First-principles data

With GAM, we obtain for In3AlAs2Sb2 (space group Pmm2) (ε = +3% along [010], all other strain components zero) an E(ε) − E(0) of 6.394 meV per atom and a uniaxial tensile stress (negative in compression) of 2.078 GPa.
Calculations on LuScS2F2 (space group Imma) with DFT-PBEsol (remark: doubtful) yield a static dielectric constant ε0 of 21.
Calculations on Y6Si3Te2S (space group C2/m) with TM yield an average volume per atom of 25 A^3/atom.
Calculations on TiIrRhSn (space group I-4m2) with DFT-r2SCAN yield a formation energy from the elements of -0.7 eV/atom.
Calculations on In2Al2N3P (space group Pmm2) with DFT-HSE06 yield an average volume per atom of 15 A^3/atom.
With DFT-HSE06, we obtain for CdZnPbO4 (space group Imma) a calculated Eg^dir of 1.207 eV.
With BEEF-vdW, we obtain for MgCd3Hg2S6 (space group P3m1) a calculated energy gap of 0.5 eV.
Calculations on PdPt5Ag2 (space group Immm) (uniaxially strained by +1.6% along [001]) with PET-OMat-S (machine-learned potential) yield an E(ε) − E(0) of 1.301 meV per atom and a uniaxial tensile stress (negative in compression) of 1.590 GPa.
Calculations on Ti2InN (space group R-3m) (on the lattice of Hf2InN) with DFT-r2SCAN yield a density of states N(E) averaged over approximately EF ± 0.2 eV of 0.638 states/eV per atom and an average electron speed at the Fermi level of 2.838 10⁵ m/s.
With BLYP, we obtain for Ca3AlAsO3 (space group P63/mmc) an average volume per atom of 21 A^3/atom.
With LAK, we obtain for AgHg2TlTe4 (space group I-42m) (remark: doubtful: it includes the strain energy of another functional's geometry) a formation energy from the elements of -0.1 eV/atom.
Calculations on Cs4BaSr3Bi4 (space group I-42m) ((001) plane strained biaxially by +0.8%) with TASK yield a calculated energy gap of 2.5 eV.
Calculations on Cd2Sn2AsSb3 (space group C2) (uniaxially strained by +3% along [100]) with DFT-HSE06 (remark: doubtful: the gap is so narrow that the bands may be crossed or inverted) yield a calculated Eg^dir of 0.119 eV.
With MACE-MPA-0 (machine-learned potential), we obtain for Li7AgO4 (space group P-43m) an average volume per atom of 10 A^3/atom.
With DFT (LDA), we obtain for MgHg2S3 (space group Cc) a conduction-band effective mass of 0.08 m0.
With MACE-MPA-0 (machine-learned potential), we obtain for CdSiGeO5 (space group C2/c) (remark: without LO-TO splitting) a highest Γ-point phonon frequency of 863 cm⁻¹.
With optPBE-vdW, we obtain for HfMoS3Te (space group P3m1) a calculated energy gap of 0.0 eV.
With DFT-PBEsol, we obtain for BaCuIn3 (space group Pm-3m) a min. optical phonon freq. at Γ (imag. as negative) of -49.73 cm⁻¹.
With DFT-r2SCAN, we obtain for CaAg2 (space group Imma) ((010) plane strained biaxially by +1.5%) (remark: without LO-TO splitting) a highest Γ-point phonon frequency of 192 cm⁻¹.
Calculations on In2GaAl2Sb5 (space group Imm2) with DFT-PBEsol yield a longitudinal wave speed cL in a polycrystal of 4.017 km/s, a S-wave velocity of the polycrystalline material of 2.238 km/s and a Debye characteristic temperature from elastic data of 236.0 K.
With DFT-r2SCAN, we obtain for Ag2Ga2S3Te (space group C2) a formation energy from the elements of -0.6 eV/atom.
Measurements on WS2 (3R, R3m) at ambient pressure find a smallest direct gap of 2.06 eV (77 K, A exciton transition energy, exciton binding not added). With DFT (LDA), we obtain for rhombohedral tungsten disulphide (6 GPa) a calculated Eg^dir of 1.945 eV.
Calculations on In3Ga2P2Sb3 (space group R3m) with DFT-PBEsol yield a GH of 22.66 GPa, a Hill-averaged Young's modulus of 59.12 GPa, a C11 of 78.11 GPa, a C12 of 35.48 GPa, a C13 of 30.70 GPa and a C33 of 105.2 GPa.
In experiments on unstrained BaTiO3 (R3m), the volume is 12.83 Å³/atom (diffraction). Calculations on rhombohedral BaTiO3 (space group R3m) (+2% biaxial strain in the (10-10) plane) with PET-OMat-S (machine-learned potential) yield an average volume per atom of 14 A^3/atom.
With DFT-r2SCAN, we obtain for Pb2Si5C (space group Cmm2) (constrained to the Sn2Si5C lattice) a density of states N(E) averaged over approximately EF ± 0.2 eV of 0.165 states/eV per atom.
With mBEEF, we obtain for ScPd5Sb (space group P4/mmm) a density of states N(E) averaged over approximately EF ± 0.2 eV of 0.191 states/eV per atom.
With DFT-PBEsol, we obtain for CsTlTaSI5 (space group Imm2) (remark: doubtful) a direction-averaged optical dielectric constant of 5.768 and a mean long-wavelength refractive index of 2.402.
With DFT-HSE06, we obtain for MnIn (space group Pm-3m) (remark: not the ground state) a density of states N(E) averaged over approximately EF ± 0.2 eV of 0.408 states/eV per atom, a spin polarization near EF of -14.69 % and a maximum site-projected spin moment of 4.499 μB.
Calculations on InGa2BP4 (space group R3m) with DFT-PBEsol yield a min. optical phonon freq. at Γ (imag. as negative) of 49.41 cm⁻¹.
With DFT (LDA), we obtain for LiCoNiGe (space group F-43m) an average volume per atom of 10 A^3/atom.
With DFT-PBEsol, we obtain for Ru2Ga3 (space group I4/mmm) a C33 of 287.2 GPa, a C44 of 64.51 GPa, an unscreened plasma energy averaged over polarisation directions of 4.484 eV, an ab-plane unscreened plasma frequency of 4.825 eV, an ωp ∥ c of 3.709 eV and a ρ0λ averaged over transport directions of 13.31 10⁻¹⁶ Ω m².
With optB88-vdW, we obtain for KAgAlF6 (space group C2) (remark: doubtful: it includes the strain energy of another functional's geometry) a formation energy from the elements of -2.8 eV/atom.